Simulation summary

Task: estimate the a calculation of effective masses (r2SCAN on HSE06's structure, without spin-orbit coupling) result for MgZn2Se3 [Cc].
Answer: electron DOS mass 0.16 m_e, DOS effective mass md* for holes 2.17 m_e, avg. mh* 0.86 m_e, smallest vertical gap to the next band up among states near the conduction band edge 1.17 eV, lightest principal electron mass 0.16 m_e and maximum directional electron effective mass 0.17 m_e

Q: What does DFT (r2SCAN) give for the point defect V_{Cu}[0] in IrCuZn [C2/m]?
A: The change in net spin moment caused by a single vacancy is 0.00 Bohr magnetons.

Task: estimate the DFT (r2SCAN) result for Cs2(NO2)(NO3) [Ima2].
Answer: E_f -1.03 eV/atom

Task: estimate the r2SCANh result for Rb4BiSb(IO3)10 [C2].
Answer: calculated min. direct gap 4.00 eV, calculated Eg^SOC 3.75 eV, crystallographic density Dx 4.97 g/cm³ and ΔE vs. competing phases 21 meV atom⁻¹

Q: What does r2SCAN+rVV10 give for Ta2PdSe6 [C2/m]?
A: The shear elastic modulus is 21 GPa and the modulus of elasticity is 55 GPa.

Q: What does DFT (r2SCAN) give for Gd2Cu2Tl [P4/mbm]?
A: The E_f is -0.31 eV/atom.

Task: estimate the DFT (r2SCAN) result for Sm3SbO3 [C2/m].
Answer: cell volume per atom 20.0 Å³/atom
In experiments on it, the volume is 19.74 Å³/atom (293 K, diffraction).

Q: What does DFT (r2SCAN) give for the (103) surface plane of Cr2MnFeAl2 [P4mm]?
A: The surface energy σ is 1.87 J m⁻².

Q: What does DFT (r2SCAN) give for cubic perovskite BaMoO3 [Pm-3m]?
A: The E_f is -2.65 eV/atom.
Experimentally, it has a formation enthalpy of -1228 kJ/mol (cubic perovskite, powder, 298.15 K, oxygen bomb calorimetry).

Q: What does DFT (r2SCAN) give for Cu6Sn5 [C2/c]?
A: The E_f is 0.02 eV/atom.
When it is measured, the formation enthalpy is -77.4 kJ/mol (η', 298 K).

Task: estimate the DFT-PBEsol result for LaNiSn [Pnma].
Answer: compression modulus 77 GPa

Task: estimate the r2SCAN+U+rVV10 result for double perovskite Ca2NiWO6.
Answer: compression modulus 165 GPa

Q: What does r2SCAN0 give for Ba24Sr7LaO32 [R3m]?
A: The crystallographic density Dx is 5.88 g/cm³ and the ΔE vs. competing phases is 49 meV atom⁻¹.

Task: estimate the RPBE result for Pt2Al [Pnma] (remark: −1.57 eV on another face).
Answer: CO adsorption energy using the revised PBE functional of Hammer, Hansen and Nørskov -1.26 eV

Q: What does r2SCAN+rVV10 give for HfMoSi [Pnma]?
A: The net magnetic moment μ is 0.00 μB/atom.

Q: What does DFT (r2SCAN) give for Pu2Ir3Ga [R-3m]?
A: The crystallographic density Dx is 17.47 g/cm³, the ΔE vs. competing phases is -28 meV atom⁻¹, the cohesive energy is 5.89 eV/atom and the density of states at the Fermi level is 1.30 per eV per atom.